Computed values

Q: What does HSE give for monoclinic SrMgAsO₄F (C2/c) (at the lattice parameters of CaMgAsO₄F)?
A: The computed lowest direct bandgap is 6.582 eV.

Q: What does HSE give for triclinic GeB₂ZrS₃O₃ (P1)?
A: The computed lowest direct bandgap is 3.216 eV, the G_VRH is 19.90 GPa, the VRH Young's modulus is 52.06 GPa, the Poisson's ratio (Hill) is 0.308, the longitudinal wave velocity of the polycrystalline aggregate is 4.811 km/s and the transverse sound velocity v_t of the polycrystalline aggregate is 2.535 km/s.

Task: estimate the MN12-SX result for AlTe (R-3m).
Answer: computed lowest direct bandgap 2.523 eV

Task: estimate the DD-r2SCANH result for monoclinic Sr₂ZnCdO₂Te₂ (Cm).
Answer: computed lowest direct bandgap 3.074 eV

Q: What does HISS give for orthorhombic Cs₃TaSe₂Po₂ (Fmm2)?
A: The computed lowest direct bandgap is 2.570 eV.

When unstrained SrIn2O4 (tunnel structure, Pnma) is measured, the band gap is 3.6 eV.
Q: What does HSE give for orthorhombic SrIn₂O₄ (Pnma) ((001)-plane biaxial strain: +0.8%)?
A: The computed lowest direct bandgap is 3.455 eV.

Q: What does HSE give for rhombohedral SrAlInSnO₆ (R3) ((112̄0)-plane biaxial strain: +1%)?
A: The computed lowest direct bandgap is 4.497 eV.

Q: What does M06-SX give for orthorhombic SiGe (Fmmm) (external pressure of 2 GPa)?
A: The computed lowest direct bandgap is 0.455 eV.

Q: What does GGA-PBEsol give for monoclinic GaAl₅P₅As (Cm) ((001)-plane biaxial strain: +2%)?
A: The computed lowest direct bandgap is 1.651 eV.

As measured, unstrained YVO4 (zircon, I41/amd) has a band gap of 3.8 eV (single crystal, optical absorption and reflectance).
Q: What does MVS give for scheelite-type YVO₄ (I4₁/a) ((100)-plane biaxial strain: -3%)?
A: The computed lowest direct bandgap is 3.093 eV.

Q: What does r²SCAN give for trigonal RbCu₃Se₂ (P3̄m1)?
A: The computed lowest direct bandgap is 1.740 eV.

Q: What does HSE give for tetragonal Al₄NSb₃ (I4̄2m) (under uniaxial strain of +3% in the [110] direction)?
A: The computed lowest direct bandgap is 0.821 eV, the strain energy is 6.458 meV atom⁻¹ and the uniaxial tensile stress (negative in compression) is 2.973 GPa.

Q: What does HSE give for rhombohedral Lu₂BiSbO₆ (R3) (+1% biaxial strain parallel to (0001), zero out-of-plane strain)?
A: The computed lowest direct bandgap is 4.275 eV.

Q: What does HSE give for hexagonal KBaSb (P6₃/mmc)?
A: The computed lowest direct bandgap is 0.984 eV.

Q: What does HSE give for CuAu-ordered GaAlAs₂ (P4̄m2)?
A: The computed lowest direct bandgap is 1.938 eV.

As measured, AgInTe2 (I-42d) at ambient pressure has a smallest direct gap of 1.12 eV (300 K, absorption).
Q: What does HISS give for chalcopyrite AgInTe₂ (external pressure of 1.5 GPa)?
A: The computed lowest direct bandgap is 1.466 eV.

Q: What does r²SCAN give for tetragonal KAlS₂ (P4̄m2)?
A: The computed lowest direct bandgap is 2.644 eV.

Task: estimate the QSGW result for orthorhombic LiSiNO (Pmmn).
Answer: computed lowest direct bandgap 6.907 eV

Task: estimate the r2SCAN0 result for cubic Au₃NbTe₄ (P4̄3m) ((110)-plane biaxial strain: -3%).
Answer: computed lowest direct bandgap 2.480 eV

Experiment gives NaLiZnS2 (alloy, P-3m1) a band gap of 3.41 eV (UV-Vis transmission).
Q: What does r2SCAN0 give for trigonal NaLiZnS₂ (P3m1)?
A: The computed lowest direct bandgap is 4.093 eV.

Q: What does TPSSh give for tetragonal CO₂ (P4₂/mnm) (external pressure of 4 GPa)?
A: The computed lowest direct bandgap is 8.765 eV.

Task: estimate the rVV10 result for hexagonal LaHCl₂ (P6₃/mmc).
Answer: computed lowest direct bandgap 4.158 eV

Q: What does HSE06+D3 give for rhombohedral Cu₂TeCl₆ (R3̄)?
A: The computed lowest direct bandgap is 2.967 eV.

Task: estimate the r²SCAN result for tetragonal GaPSe₄ (P4̄2c).
Answer: computed lowest direct bandgap 2.194 eV